DFT results

Q: What does r2SCAN, quasi-harmonic to first order give for PtSr₄O₆ in #167?
A: The mean linear thermal expansion coefficient at 300 K from r2SCAN is 11.7 ppm/°C, the mean linear CTE (300–1000 K, r2SCAN) is 12.8 ppm/°C, the mode-averaged Grüneisen parameter at 300 K calculated with the r²SCAN functional is 1.53 and the αV BT (300 K, r²SCAN) is 3.56 MPa/K.

Q: What does r2SCAN, quasi-harmonic to first order give for GaTa₃C in #63?
A: The mean linear thermal expansion coefficient at 300 K from r2SCAN is 6.2 ppm/°C, the mean linear CTE (300–1000 K, r2SCAN) is 6.8 ppm/°C, the mode-averaged Grüneisen parameter at 300 K calculated with the r²SCAN functional is 1.74 and the αV BT (300 K, r²SCAN) is 4.27 MPa/K.

Q: What does r2SCAN, quasi-harmonic to first order give for YAP (AlYO₃)?
A: The mean linear thermal expansion coefficient at 300 K from r2SCAN is 6.9 ppm/°C, the mean linear CTE (300–1000 K, r2SCAN) is 8.7 ppm/°C, the mode-averaged Grüneisen parameter at 300 K calculated with the r²SCAN functional is 1.44 and the αV BT (300 K, r²SCAN) is 4.23 MPa/K.
In experiments on AlYO3 (Pnma), the linear thermal expansion coefficient is 9 10⁻⁶/K (perovskite, single crystal).

Q: What does r2SCAN, quasi-harmonic to first order give for perovskite SnBaO₃?
A: The mean linear thermal expansion coefficient at 300 K from r2SCAN is 9.0 ppm/°C, the mean linear CTE (300–1000 K, r2SCAN) is 10.3 ppm/°C, the mode-averaged Grüneisen parameter at 300 K calculated with the r²SCAN functional is 1.72 and the αV BT (300 K, r²SCAN) is 4.16 MPa/K.
When it is measured, the linear thermal expansion coefficient is 9.3 10⁻⁶/K (polycrystal, 95% dense, 300 to 1773 K).

Q: What does r2SCAN, quasi-harmonic to first order give for Sc₅Se₆ in #12?
A: The mean linear thermal expansion coefficient at 300 K from r2SCAN is 12.5 ppm/°C, the mean linear CTE (300–1000 K, r2SCAN) is 13.4 ppm/°C, the mode-averaged Grüneisen parameter at 300 K calculated with the r²SCAN functional is 1.45 and the αV BT (300 K, r²SCAN) is 2.63 MPa/K.

Task: estimate the r2SCAN+rVV10, quasi-harmonic to first order result for BeCdSe₂ in #33.
Answer: mean linear thermal expansion coefficient at 300 K from r2SCAN 7.5 ppm/°C, mean linear CTE (300–1000 K, r2SCAN) 8.6 ppm/°C, mode-averaged Grüneisen parameter at 300 K calculated with the r²SCAN functional 0.87 and αV BT (300 K, r²SCAN) 1.45 MPa/K

Q: What does r2SCAN+rVV10, quasi-harmonic to first order give for rocksalt BiY?
A: The mean linear thermal expansion coefficient at 300 K from r2SCAN is 10.6 ppm/°C, the mean linear CTE (300–1000 K, r2SCAN) is 10.7 ppm/°C, the mode-averaged Grüneisen parameter at 300 K calculated with the r²SCAN functional is 1.45 and the αV BT (300 K, r²SCAN) is 1.89 MPa/K.

Q: What does r2SCAN+rVV10, quasi-harmonic to first order give for TiZrTe₄ in #10?
A: The mean linear thermal expansion coefficient at 300 K from r2SCAN is 16.6 ppm/°C, the mean linear CTE (300–1000 K, r2SCAN) is 16.7 ppm/°C, the mode-averaged Grüneisen parameter at 300 K calculated with the r²SCAN functional is 0.94 and the αV BT (300 K, r²SCAN) is 1.29 MPa/K.